1. Sr$_{2}$MgB$_{2}$O$_{6}$ (C2/m, no. 12): HSE calculated min. direct gap 6.59 eV [lab value: optical gap 7.21 eV (single crystal, UV cut-off edge in transmission)]